Computed values

RbS3Br (R3m); HSE06 hybrid DFT; calculated direct band gap: 2.865 eV
YScCu2O2Te2 (P4mm); r2SCAN meta-GGA; electron band mass: 1.11 m0
ZnGeP2 (P-4m2); PET-OMat-S (machine-learned potential); mean atomic volume: 20.5 Å3/atom [observed: ZnGeP2 (I-42d): volume 20.05 Å³/atom (diffraction)]
CsLiCdS2 (P3m1); DFT (PBEsol); electron band mass: 0.21 m0
Ga3AlAs2Sb2 (R3m), +2% uniaxial strain along [1-100]; MACE-MPA-0 (machine-learned potential); mean atomic volume: 27.0 Å3/atom
Cs2AcLaTeS3 (Pm); SCAN+rVV10; directionally averaged hole effective mass (harmonic mean): 0.675 m0
Nb2RuCu (Fm-3m); HSE06 hybrid DFT (remark: without LO-TO splitting); maximum zone-center phonon frequency (no LO-TO splitting): 180 cm-1
CaCu2Sn (P4/mmm), using the CaPd2Sn cell parameters; DFT (PBEsol); resistivity–mean free path product in the basal plane: 10.99 10⁻¹⁶ Ω m²; c-axis resistivity–mean free path product: 6.182 10⁻¹⁶ Ω m²
cubic perovskite NaTaO3; DFT-LDA; mean atomic volume: 12.1 Å3/atom [observed: volume 12.15 Å³/atom (diffraction)]
MgHgO2 (R-3m); WC; calculated direct band gap: 2.377 eV
Sc4S (R-3m), at a pressure of 1 GPa; HISS; calculated bandgap: 0.00 eV
NaCuF2 (R-3m); PBEsol+U; mean atomic volume: 14.4 Å3/atom
rock-salt SnSe (Fm-3m), +2.4% uniaxial strain along [110], other dimensions held; DFT (PBEsol); mean nearest-neighbour distance: 2.973 Å; d_min(Se–first shell): 2.973 Å; d_max from Se to its first coordination shell: 3.009 Å
LaPtZn (P-6m2); r2SCAN meta-GGA; resistivity–mean free path product in the basal plane: 12.74 10⁻¹⁶ Ω m²; c-axis resistivity–mean free path product: 14.46 10⁻¹⁶ Ω m²
MgZn6Se7 (R3m); HSE06 hybrid DFT; calculated bandgap: 2.49 eV
Y2ZnPd3 (R-3m); HISS; mean atomic volume: 18.8 Å3/atom
Mg4InSn (P4/mmm); MS-B86bl; mean atomic volume: 26.5 Å3/atom
InAuI2 (C2/m), -0.5% uniaxial strain parallel to [100]; HSE06 hybrid DFT; calculated bandgap: 1.26 eV
TaTiN2 (P321); DFT (PBEsol); average DOS within approximately ±0.4 eV of the Fermi level: 0.406 states/eV per atom; isotropic shear modulus μ (Hill approximation): 156.6 GPa; Young's modulus E in the Hill approximation: 398.1 GPa; elastic stiffness constant C11: 483.9 GPa; elastic stiffness constant C12: 220.0 GPa; elastic stiffness constant C13: 145.3 GPa
Ta4BN (I-4m2); SevenNet-l3i5 (machine-learned potential); K0: 223 GPa
HfLi (P4/nmm); r2SCAN meta-GGA; phonon contribution to the basal-plane electrical resistivity at 300 K: 31.72 μΩ cm; phonon resistivity ρph parallel to c at T = 300 K: 39.03 μΩ cm; electron-phonon coupling constant λ: 0.349; mean free path le of conduction electrons at 300 K: 6.150 nm
Ca4Nb2Se9 (P63/m); MACE-MPA-0 (machine-learned potential) (remark: without LO-TO splitting); maximum zone-center phonon frequency (no LO-TO splitting): 251 cm-1
Cd6HgS6Se (R3m); r2SCAN+rVV10; mean atomic volume: 25.6 Å3/atom
Zn2ScNO2 (Cmc21), using the Zn2GaNO2 cell parameters; r2SCAN+rVV10; calculated bandgap: 2.84 eV
Cs2SeI4 (I4/mmm), biaxial ε∥ = +3%, (001) plane; DFT (PBEsol); E_strain: 2.957 meV/atom; mean biaxial stress (tension positive): 0.297 GPa
BaSrAsI (R3m); AFQMC; atomization energy per atom: 3.658 eV/atom
CrB-type YGe, -1.2% uniaxial strain parallel to [100]; r2SCAN+SOC; mean atomic volume: 22.6 Å3/atom
Cd2Zn2S3Te (R3m), -2% biaxial strain in the (0001) plane; HISS+SOC; calculated bandgap: 0.36 eV
BaHfV2O8 (P-3m1), (10-10)-plane biaxial strain: +2%, cell clamped out of plane; TPSSh; calculated bandgap: 4.07 eV
Na2GeBr4 (Cmmm); DFT (PBEsol); K0: 15 GPa
Cd6HgSe3Te4 (R3m); HSE06 hybrid DFT; mean atomic volume: 32.6 Å3/atom
CsLiI2 (P4/nmm), -1.5% uniaxial strain parallel to [001]; DFT (PBEsol); lowest optical-branch frequency at the BZ center (negative for an imaginary mode): 20.71 cm-1; direction-averaged optical dielectric constant: 3.412; static refractive index n(0) averaged over directions: 1.847; birefringence (ne − no): -0.037